{"compound": "cubic MnRhPtAl", "space_group": "#216", "method": "MACE-MPA-0 (machine-learned potential)", "volume per atom [Å3/atom]": 14.3}
{"compound": "hexagonal zirconium(III) nitride", "space_group": "#189", "system": "-1.2% (0001) biaxial strain", "measured": "unstrained ZrN (Fm-3m): volume 11.99 Å³/atom (diffraction)", "method": "HSE", "volume per atom [Å3/atom]": 12.8}
{"compound": "Ga7P3N2Sb2", "space_group": "R3m", "method": "r²SCAN", "volume per atom [Å3/atom]": 19.8}
{"compound": "Ir2PtAl4", "space_group": "R-3m", "method": "PET-OMAD-S (machine-learned potential)", "volume per atom [Å3/atom]": 14.9}
{"compound": "CsRbCaCl4", "space_group": "I4mm", "method": "MS2", "volume per atom [Å3/atom]": 34.7}
{"compound": "tetragonal Pt2CdAl", "space_group": "#123", "method": "r²SCAN", "volume per atom [Å3/atom]": 15.7}
{"compound": "kesterite Ag2ZnSiS4", "system": "ε_[110] = +0.8%, uniaxial", "method": "HSE", "volume per atom [Å3/atom]": 21.1}
{"compound": "hexagonal TiNbGeC", "space_group": "#186", "method": "SG4", "volume per atom [Å3/atom]": 13.5}
{"compound": "tetragonal SrIrSn", "space_group": "#129", "method": "BEEF-vdW", "volume per atom [Å3/atom]": 26.4}
{"compound": "trigonal Hf3S2Se2Te2", "space_group": "#156", "method": "vdW-DF3-opt1", "volume per atom [Å3/atom]": 25.2}
{"compound": "monoclinic Ba2LiMgAu4Zn4", "space_group": "#12", "method": "HSE", "volume per atom [Å3/atom]": 22.8}
{"compound": "elpasolite Cs2KAlF6", "space_group": "#225", "method": "PET-OMAD-S (machine-learned potential)", "volume per atom [Å3/atom]": 17.2}